DFT results

KNa2BN2 (I4/mmm)
functional: HSE06
calculated band gap: 3.09 eV

Rb2C2 (P-62m)
functional: HSE06
calculated band gap: 4.65 eV

RbNbMoO6 (Cc)
functional: r2SCAN
volume: 15.9 Å³/atom

Ga3Si5P2 (R-3m)
functional: r2SCAN
energy of formation: -0.18 eV/atom

PbCl2-type ThS2 (Pnma)
functional: r2SCAN+rVV10
calculated Kane energy of the transition across the least direct gap: 0.00 eV

CaBeSiO4 (I-4)
functional: DD-r2SCANH
calculated band gap: 9.50 eV

RbTlBr4 (I41/a)
functional: r2SCAN
density: 4.31 g/cm³
energy above competing phases: 7 meV/atom
cohesive energy: 2.46 eV/atom

NaAlSiO4 (I-4)
functional: PBEsol
calculated band gap: 4.84 eV

ThSbTe (I4/mmm)
functional: r2SCAN+rVV10
net moment: 0.00 μB/atom

Ti5Te2 (I4/mmm)
functional: r2SCAN+D4
volume: 20.8 Å³/atom

Rb4CdBr6 (R-3c)
functional: r2SCAN+rVV10
energy of formation: -1.76 eV/atom
observed: formation enthalpy = -1920 kJ/mol, or -1.81 eV per atom (by solution calorimetry)

NaSbTe2 (R-3m), temperature: 300, doping: 21
functional: a constant relaxation time in r2SCAN with spin-orbit coupling
Seebeck coefficient with 10²¹ electrons per cm³ at 300 K from the bands alone: -22 μV/K
Seebeck coefficient with 10²¹ holes per cm³ at 300 K from the bands alone: 103 μV/K